Simulation summary

At the DFT-LDA level, FeCoAl2 (P4/mmm) (P4/mmm ordering, 33% unlike pairs) shows a mean atomic volume of 11.0 Å3/atom.

At the PBEsol+U level, vacancy-ordered double perovskite Cs2PtBr6 shows a bulk elastic modulus of 11 GPa.

According to PET-OMAD-S (machine-learned potential), Cd3ZnS3Te (P3m1) (P = 2 GPa) has a mean atomic volume of 24.6 Å3/atom.

According to DFT-LDA, Sc2CdS4 thiospinel (remark: doubtful: it includes the strain energy of another functional's geometry) has a formation enthalpy of -1.68 eV atom⁻¹.

At the r²SCAN+rVV10 level, Bi4SSeTe4 (R3m) (-2% uniaxial strain along [11-20]) shows a mean atomic volume of 32.2 Å3/atom.

At the r2SCAN meta-GGA level, La2CuAu3Sn4 (P-4m2) shows a formation enthalpy of -0.63 eV atom⁻¹.

According to HSE06+D3, HfZr2S5Te (P1) (ε_biax = +2% in the (001) plane, all other strains zero) has a computed minimum vertical band gap of 1.985 eV, a harmonic average of the effective mass of holes over crystal directions of 0.498 m_0, a ΔE vs. the undeformed cell of 8.302 meV atom⁻¹ and a mean in-plane stress (negative in compression) of 2.664 GPa.

According to M11, Mg2Zn4Se5Te (Cm) (+2% biaxial strain in the (100) plane) has a computed minimum vertical band gap of 6.829 eV.

As measured, BaTiO3 (Pm-3m) has a band gap of 3.41 eV (thermal gap from high-temperature equilibrium conductivity (above 600 C), conductivity minimum vs PO2). At the GW (G₀W₀@PBE) level, cubic BaTiO3 (Pm-3m) shows a computed minimum vertical band gap of 3.152 eV.

According to EAM (force field), CoPt2Ni5 (I4/mmm) has a mean atomic volume of 11.7 Å3/atom.

At the DFT-LDA level, Fe2Mn3Pt (P-3m1) (-3.6% biaxial strain in the (0001) plane) shows a density of electronic states g(E) within roughly 0.2 eV on either side of the Fermi level of 1.181 states/eV per atom, a spin polarization P close to the Fermi level of 51.51 % and a maximum local spin moment of 2.386 Bohr magnetons.

According to r²SCAN+D3(BJ), In2Ga2SSe3 (Pm) has a mean atomic volume of 26.2 Å3/atom.

At the r²SCAN+D3(BJ) level, W2Re2S5Te3 (P3m1) shows a density of electronic states g(E) within roughly 0.4 eV on either side of the Fermi level of 0.348 states/eV per atom.

At the DFT (PBEsol) level, Pt2S3Te (P-1) (P = 0.5 GPa) shows a mean atomic volume of 19.5 Å3/atom.

According to PET-OMat-S (machine-learned potential), Ga6InN2As5 (Cm) has a softest optical mode frequency at q = 0 (negative if unstable) of 45.75 cm^-1.

At the r2SCAN meta-GGA level, Sn3SeTe2 (P-3m1) shows a cell length a of 4.424 angstrom, a unit cell dimension c of 21.62 angstrom, a mass per unit volume of 6.255 g/cm³ and a mean distance to the closest neighbouring atom of 3.113 angstrom.

According to r2SCAN meta-GGA, HfCr4Al3 (P4/mmm) has an elastic constant C13 of 85.91 GPa, an elastic constant C33 of 215.1 GPa, an elastic constant C44 of 125.3 GPa, a maximum local spin moment of 2.888 Bohr magnetons, an atomic orbital magnetic moment (most magnetic element) of -0.035 Bohr magnetons and a Hill-averaged Poisson ratio of 0.198.

At the DFT (PBEsol) level, CsCaSbCl6 (P312) shows a θD^el of 131.4 K.

According to PET-OMAD-S (machine-learned potential), Li2CdMg (F-43m) (remark: without LO-TO splitting) has a top zone-centre optical mode of 333 cm^-1.

At the HSE06 hybrid DFT level, RbInI4O12 (C2) (ε_biax = +1% in the (001) plane, all other strains zero) shows a computed E_gap of 4.54 eV.

According to PET-OMAD-S (machine-learned potential), Nb3Se (Pm-3n) has a softest optical mode frequency at q = 0 (negative if unstable) of 111.9 cm^-1.

At the DFT-LDA level, Cr2Al (P-3m1) (120° spiral magnetic order) shows a net magnetic moment μ of 0.00 μB/atom.

According to MACE-MPA-0 (machine-learned potential), LaSH (P-6m2) (P = 9 GPa) has a mean atomic volume of 16.5 Å3/atom.

According to MACE-MPA-0 (machine-learned potential), Fe4CoPd2Ni (P4/mmm) has an elastic constant C44 of 99.30 GPa, a Hill-averaged Poisson ratio of 0.320, a polycrystalline P-wave velocity of 5.226 km s⁻¹, a polycrystalline transverse sound velocity of 2.688 km s⁻¹ and a θD^el of 383.5 K.

At the r2SCAN meta-GGA level, Ti3PtB4 (Pmmm) shows a formation enthalpy of -1.05 eV atom⁻¹.

According to PET-OMat-S (machine-learned potential), Sn6Al2PN (C2/m) has a bulk elastic modulus of 53 GPa.

At the MACE-MPA-0 (machine-learned potential) level, NaICl2 (P63/mmc) shows a mean atomic volume of 34.8 Å3/atom.

According to r2SCAN meta-GGA, Nb2MoIrO8 (Imm2) has a mass per unit volume of 7.288 g/cm³, a mean distance to the closest neighbouring atom of 1.983 angstrom, a cell length a of 6.871 angstrom, a b lattice parameter of 6.910 angstrom, a unit cell dimension c of 5.778 angstrom and a ⟨dNN⟩ (Mo site, 6-fold coordination) of 2.026 angstrom.

At the GFN1-xTB (tight binding) level, Ru ((0001)-plane biaxial strain: +0.8%) shows a ΔE vs. the undeformed cell of 2.735 meV atom⁻¹ and a mean in-plane stress (negative in compression) of 3.553 GPa.

According to SCAN+rVV10, CoIr4Zn (P4/mmm) has a density of electronic states g(E) within roughly 0.2 eV on either side of the Fermi level of 0.868 states/eV per atom, a spin polarization P close to the Fermi level of -0.45 % and a maximum local spin moment of 1.803 Bohr magnetons.

Experimentally, VPt (P4/mmm) at ambient pressure has a volume of 14.08 Å³/atom (diffraction). At the PET-OMAD-S (machine-learned potential) level, B19 VPt (P = 10 GPa) shows a mean atomic volume of 13.3 Å3/atom.

At the optB88-vdW level, GaI2 (Cm) shows an electron effective mass m* of 0.93 m_0.